Calculated properties

Compound	Symmetry	Case	Theory	Remark	Result	experiment
In2Te5	No. 87	-	PET-OMAD-S+D3(BJ) (machine-learned potential)	-	elastic stiffness c44 17.29 GPa; Poisson's ratio (Voigt–Reuss–Hill average) 0.240; speed of sound (longitudinal, polycrystalline) 2.886 km s⁻¹; shear sound speed (polycrystalline) 1.687 km s⁻¹; elastic-constant Debye temperature T_D 178.0 K	-
Zn4Hf3SnO12	No. 2	-	HSE06	doubtful: it includes the strain energy of another functional's geometry	energy relative to the composition-weighted average of ZnHfO3 and ZnSnO3 in their Pnma forms -0.296 meV/atom	-
Y3LuGaB3	No. 8	-	PBEsol	-	shear sound speed (polycrystalline) 2.922 km s⁻¹; elastic-constant Debye temperature T_D 368.9 K	-
Ba4Mg2PtAuSn4	No. 44	-	PBEsol	-	average volume per atom 31.7 Å³/atom	-
BaPdIn	No. 187	-	PBEsol	-	average DOS within approximately ±0.2 eV of the Fermi level 0.786 states/eV per atom; average Fermi velocity 4.595 10⁵ m/s; elastic stiffness c11 69.62 GPa; elastic stiffness c12 74.34 GPa; elastic stiffness c13 30.73 GPa; elastic stiffness c33 39.60 GPa	-
In2PdNi	No. 123	cell parameters taken from Mg2PdNi	PBEsol	-	net magnetization 0.00 μB per atom	-
CuY3N	No. 221	-	TM	-	average volume per atom 21.0 Å³/atom	-
TiPdAl5	No. 123	-	SG4	-	formation energy from the elements -0.44 eV per atom	-
ZnHg3Te4	No. 38	-	HSE06	-	average volume per atom 33.5 Å³/atom	-
Sr2Ru4Si3Ge	Amm2	at 2.5 GPa	HSE06	-	average DOS within approximately ±0.2 eV of the Fermi level 0.154 states/eV per atom	-
PtBiS	No. 198	-	r²SCAN	without LO-TO splitting	highest Γ-point phonon frequency 253 cm-1	-
Y6Al2O	No. 225	-	PBEsol	-	average DOS within approximately ±0.2 eV of the Fermi level 0.771 states/eV per atom; Hill shear modulus 42.11 GPa; Hill Young's modulus E_H 104.6 GPa; elastic stiffness c11 115.1 GPa; elastic stiffness c12 44.07 GPa; elastic stiffness c44 47.19 GPa	-
Cu2NbAs2	No. 164	-	MACE-MPA-0 (machine-learned potential)	-	average volume per atom 16.4 Å³/atom	-
NiCuPb2	P-3m1	-	PBEsol	-	elastic stiffness c13 70.24 GPa; elastic stiffness c33 131.9 GPa; elastic stiffness c44 50.45 GPa; Poisson's ratio (Voigt–Reuss–Hill average) 0.326; speed of sound (longitudinal, polycrystalline) 3.393 km s⁻¹; shear sound speed (polycrystalline) 1.723 km s⁻¹	-
TiRhAs	P-62m	-	HSE06	-	average DOS within approximately ±0.2 eV of the Fermi level 0.362 states/eV per atom	-
Hf2RuN3	Immm	-	rev-vdW-DF2	doubtful: it includes the strain energy of another functional's geometry	formation energy from the elements -1.23 eV per atom	-
Cu2MoBr6	No. 148	-	HSE06+D3(BJ)	-	bulk elastic modulus 25 GPa	-
NbRu4Zn2Ge	No. 123	-	PBEsol	-	average volume per atom 13.7 Å³/atom	-
α-V2O5	No. 59	+1.5% uniaxial strain parallel to [010]	MACE-MPA-0 (machine-learned potential)	doubtful: it relaxed to a cell whose proportions differ from the given one's by over 8%	average volume per atom 14.3 Å³/atom	unstrained V2O5 (Pmmn): volume = 12.65 Å³/atom (diffraction)
BeMg2ZnSeTe3	No. 38	-	r²SCAN	-	average volume per atom 27.8 Å³/atom	-
Cu2TlBSe4	No. 82	-	PBEsol	-	average volume per atom 20.7 Å³/atom	-
Cs2Al2As2S	C2/m	-	PBEsol0	-	theoretical smallest valence-to-conduction band gap at the same k-point 3.116 eV	-
La2ScCu	No. 99	-	PBEsol	doubtful	average DOS within approximately ±0.2 eV of the Fermi level 1.366 states/eV per atom	-
MgGa2S4	No. 111	-	SOGGA	-	static k value 8.6	-
Ni2Cu2Al	No. 139	-1% (001) biaxial strain	EAM (force field)	-	E(ε) − E(0) 0.307 meV/atom; average in-plane stress (tensile positive) -0.357 GPa	-
CsCdBi	No. 129	-	WC	-	average DOS within approximately ±0.2 eV of the Fermi level 0.133 states/eV per atom	-
Y3Sc2InN6	No. 12	+1.2% uniaxial strain parallel to [010]	MACE-MPA-0+D3(BJ) (machine-learned potential)	-	average volume per atom 13.2 Å³/atom	-
CdPbSb2	No. 122	-	MACE-MPA-0 (machine-learned potential)	-	bulk elastic modulus 41 GPa	-
ZrPtZn	No. 189	-	rSCAN	-	average DOS within approximately ±0.4 eV of the Fermi level 0.607 states/eV per atom	-
NiAu3	No. 123	-	HSE06	-	average DOS within approximately ±0.2 eV of the Fermi level 0.320 states/eV per atom	-
BaCa2Bi2	No. 164	-	WC	-	harmonic average of the effective mass of holes over crystal directions 0.317 m_0	-
CoCu2In2	No. 156	external pressure of 8 GPa	PBEsol	-	lowest ω_opt(Γ) (< 0 if imaginary) 109.3 cm-1	-